Calculated properties

PET-OMat-S (machine-learned potential) gives MnO (R-3m) (under biaxial strain of -1.5% in the (0001) plane) a cell volume per atom of 11.3 Å³ per atom. When unstrained MnO (Fm-3m) is measured, the volume is 10.97 Å³/atom (diffraction).
GGA-PBEsol predicts that MgO (+1% [111] uniaxial strain) has a cell volume per atom of 9.4 Å³ per atom. Measurements on unstrained MgO (Fm-3m) find a volume of 9.34 Å³/atom (296 K, diffraction).
MACE-MPA-0 (machine-learned potential) predicts that PtCo3Si4 (Amm2) (under biaxial strain of +1.5% in the (010) plane) has a cell volume per atom of 12.1 Å³ per atom.
PBE+D3(BJ) predicts that ordered YBiSe1.5Te1.5 (Cm) (under biaxial strain of -1.5% in the (100) plane) has a cell volume per atom of 29.8 Å³ per atom.
PET-OMAD-S (machine-learned potential) predicts that MgSnSSe (Pmm2) has a cell volume per atom of 22.6 Å³ per atom.
GGA-PBEsol predicts that half-Heusler LuPtBi (F-43m) has a cell volume per atom of 23.7 Å³ per atom.
GGA-PBE gives W2NbCN2 (Cm) (ordering with Cm symmetry, 56% of pairs unlike) a cell volume per atom of 11.3 Å³ per atom.
LAK gives SrSbP (P4/nmm) (under biaxial strain of +1.6% in the (001) plane) a cell volume per atom of 30.9 Å³ per atom.
GFN1-xTB (tight binding) predicts that W4S5Se3 (Cm) (Cm order with 50% unlike pairs) (remark: doubtful: it relaxed to a cell whose proportions differ from the given one's by over 8%) has a cell volume per atom of 17.6 Å³ per atom.
r²SCAN gives cubic perovskite PbTiO3 a cell volume per atom of 12.1 Å³ per atom. Experimentally, PbTiO3 (P4mm) has a volume of 12.68 Å³/atom (298 K, diffraction).
r²SCAN gives ordered NaI0.5Br0.5 (P4/mmm) a cell volume per atom of 30.3 Å³ per atom.
GGA-PBEsol predicts that ordered Ba0.5Sr0.5TiO3 (Fm-3m) (-4.5% [111] uniaxial strain) has a cell volume per atom of 12.0 Å³ per atom.